With DFT-LDA, we obtain for an ultrathin sheet of Sb₂Te₃ (antimony telluride) (#166) (3L) a valence band maximum below the vacuum level of 4.83 eV.
With DFT (PBEsol), we obtain for a (111)-oriented K2PtCl6-type rubidium hexachlorotitanate surface (t_film = 11.8 Å) a valence band maximum below the vacuum level of 6.60 eV.
With DFT (PBEsol), we obtain for a (010)-oriented GeSi₂N₄ surface (#11) (t_film = 7.4 Å) a valence band maximum below the vacuum level of 5.87 eV.
Calculations on an ultrathin sheet of alpha-germanium selenide (2L) with r2SCAN meta-GGA yield a valence band maximum below the vacuum level of 4.69 eV. Experiment gives GeSe (orthorhombic (GeS-type, Pnma)) an ionisation energy of 5.47 eV (photoemission).
Calculations on a (112̄0)-oriented In₂PAs surface (#160) (t_film = 4.3 Å) with r2SCAN meta-GGA yield a valence band maximum below the vacuum level of 5.49 eV.
Calculations on the point defect V(S)⁰ in a sheet of H₂Al₂SO₃ (32-atom supercell) with DFT (PBEsol) (remark: doubtful) yield a valence band maximum below the vacuum level of 4.22 eV.
With r2SCAN+rVV10, we obtain for an ultrathin sheet of Ga₂SeS (#186) (2L) (remark: doubtful) a valence band maximum below the vacuum level of 5.75 eV.
With SCAN, we obtain for a (001)-oriented tetragonal scheelite bismuth vanadate surface (t_film = 5.8 Å) a valence band maximum below the vacuum level of 7.60 eV.
Calculations on the (110) surface plane of Mg₂Si (magnesium silicide) (#225) (t_film = 4.5 Å) with WC yield a valence band maximum below the vacuum level of 3.81 eV.
With r2SCAN+D3(BJ), we obtain for an ultrathin sheet of Zr₂TiSnN₄Cl₄ (#42) (2L) a valence band maximum below the vacuum level of 6.83 eV.
Calculations on a (110)-oriented cubic lanthanum oxyfluoride surface (#216) (t_film = 10.2 Å) with HSE06@PBE yield a valence band maximum below the vacuum level of 5.90 eV.
With rVV10, we obtain for an ultrathin sheet of Pb₅SnO₆ (#6) (1 layer thick) (remark: doubtful) a valence band maximum below the vacuum level of 4.39 eV.